Simulation summary

Formula & Symmetry & System & Theory & Remark & Result & measured \\
\hline
In$_3$GaSbAs$_3$ & R3m, #160 & at 4 GPa & PET-OMat-S (machine-learned potential) & - & volume 27.7 Å³/atom & - \\
Sc3Ni4Zn2 & C2/m & - & vdW-DF & - & volume 15.7 Å³/atom & - \\
NbGaF$_3$ & Pm$\bar{3}$m, #221 & - & HSE06 & - & volume 15.3 Å³/atom & - \\
Sb$_3$Te$_4$ & R$\bar{3}$m, #166 & - & mBEEF & - & density of states within about 0.2 eV of the Fermi level 0.506 states/eV per atom & - \\
Pd$_3$Au$_3$In$_2$ & Pmmm, #47 & - & TASK & - & reflectance at 589 nm 59.67 %; refractive index at 589 nm 2.512; extinction coefficient at 589 nm 3.547; refractive index at 193 nm 1.434; extinction coefficient at 193 nm 1.728 & - \\
PtPdGeSi & Pm & - & rSCAN & - & density of states within about 0.2 eV of the Fermi level 0.247 states/eV per atom & - \\
Zr$_3$PbC & Cmcm, #63 & - & r²SCAN & - & energy of formation -0.71 eV/atom & - \\
ScNbRuIn & P4mm, #99 & - & PET-OMat-S (machine-learned potential) & - & volume 19.0 Å³/atom & - \\
Mn$_4$FePtPd$_4$ & P4mm, #99 & - & MACE-MPA-0 (machine-learned potential) & not the ground state; doubtful: it relaxed to a cell whose proportions differ from the given one's by over 8% & elastic constant C44 89.25 GPa; Poisson's ratio (Hill average) 0.386; longitudinal speed of sound in a polycrystal 4.300 km/s; transverse speed of sound in a polycrystal 1.851 km/s; elastic Debye temperature 252.8 K & - \\
Ni$_6$In & R$\bar{3}$, #148 & - & PBEsol & - & density of states within about 0.2 eV of the Fermi level 1.564 states/eV per atom; spin polarisation near the Fermi level -58.57 %; largest spin moment on one atom 0.397 μB & - \\
Fe$_3$Mo & Pm$\bar{3}$n, #223 & - & PBEsol+DMFT & - & largest lasting moment of a d shell in the paramagnet 1.397 μB; largest instantaneous moment of a d shell 2.181 μB; mass enhancement of the quasiparticles 3.496 & - \\
SbSc$_3$Se$_6$ & P2$_1$/m, #11 & - & r²SCAN+D3(BJ) & - & density 5.134 g/cm³; mean distance to the nearest neighbour 2.678 Å; lattice constant a 11.30 Å; lattice constant b 3.927 Å; lattice constant c 11.32 Å; β of the conventional cell 109.8 ° & - \\
V2MoS6 & P-6m2 & - & HSE06 & - & largest spin moment on one atom 1.148 μB & - \\
BaPdAgBiSb & Pma2, #28 & at 3 GPa & r²SCAN & - & lattice constant a 6.793 Å; lattice constant b 11.09 Å; lattice constant c 6.808 Å; density 8.838 g/cm³; mean distance to the nearest neighbour 2.892 Å; shortest distance from Pd to its first shell of neighbours 2.627 Å & - \\
C$_4$H$_2$N$_4$S$_4$ & C2/c, #15 & at 6 GPa & r²SCAN+D3(BJ) & doubtful & hole mass (harmonic mean over directions) 2.129 m_e & - \\
Sr$_3$Bi$_2$Se$_6$ & R$\bar{3}$m, #166 & +2.4% uniaxial strain along [1-100], other dimensions held & r²SCAN+D3(BJ) & - & hole mass (harmonic mean over directions) 0.797 m_e; energy relative to the unstrained cell 4.082 meV/atom; uniaxial stress, positive in tension 1.884 GPa & - \\
In$_4$PAs$_2$Sb & I$\bar{4}$, #82 & - & r²SCAN & - & lattice constant a 6.169 Å; lattice constant c 12.32 Å; density 5.394 g/cm³; mean distance to the nearest neighbour 2.631 Å & - \\
CH$_3$SiNO & Pnma, #62 & - & SCAN+rVV10 & - & theoretical band gap 6.15 eV & - \\
SnCd$_3$STe$_3$ & P3m1, #156 & -0.8% biaxial strain in the (11-20) plane & PBEsol & - & energy relative to the unstrained cell 0.649 meV/atom; mean in-plane stress, positive in tension -0.340 GPa & - \\
Ni$_2$AgCuAl$_6$ & P3m1, #156 & - & rMS-RPBEl & - & density of states within about 0.2 eV of the Fermi level 0.202 states/eV per atom & - \\
HfZrO$_4$ & Pm, #6 & - & HSE06 & - & elastic Debye temperature 500.8 K & - \\
Ni4ZnGaN2 & P-6m2 & - & r²SCAN & - & volume 10.5 Å³/atom & - \\
TaWMoN$_3$ & R3, #146 & +0.75% uniaxial strain along [0001] & PBEsol & - & density of states within about 0.4 eV of the Fermi level 0.419 states/eV per atom; energy relative to the unstrained cell 1.150 meV/atom; uniaxial stress, positive in tension 5.276 GPa & - \\
YCuSi & P63/mmc & - & PBEsol & - & volume 18.0 Å³/atom & volume = 18.49 Å³/atom (diffraction) \\
Cd$_3$Zn$_2$Se$_3$Te$_2$ & Cm, #8 & - & PET-OMat-S (machine-learned potential) & - & lowest optical phonon at the zone centre (negative if imaginary) 33.67 cm⁻¹ & - \\
O1-NiO$_2$ & - & -3% uniaxial strain along [0001] & r²SCAN+D3(BJ) & - & energy relative to the unstrained cell 1.205 meV/atom; uniaxial stress, positive in tension -1.409 GPa & - \\
NbSiSe & P4/nmm, #129 & - & r²SCAN+D3(BJ) & - & volume 18.2 Å³/atom & - \\
MgPbSeTe & Pmm2, #25 & - & PET-MAD-S 1.6 (machine-learned potential) & - & energy of formation -0.82 eV/atom & - \\
Zr$_3$NbAl$_2$C$_2$ & P3m1, #156 & - & WC & - & density of states within about 0.2 eV of the Fermi level 0.377 states/eV per atom & - \\
MnGaSn & I4/mmm, #139 & spins alternating (100) planes & PBEsol & - & net moment 0.00 μB/atom & - \\
Au$_4$Zn$_4$Ge & I4/mmm, #139 & - & r²SCAN+SOC & - & volume 16.0 Å³/atom & - \\
Sc2C & P-3m1 & -2.25% biaxial strain in the (0001) plane, other dimensions held & OFR2 & - & density of states within about 0.2 eV of the Fermi level 0.737 states/eV per atom; mean Fermi velocity 2.178 10⁵ m/s; energy relative to the unstrained cell 16.45 meV/atom; mean in-plane stress, positive in tension -6.387 GPa & - \\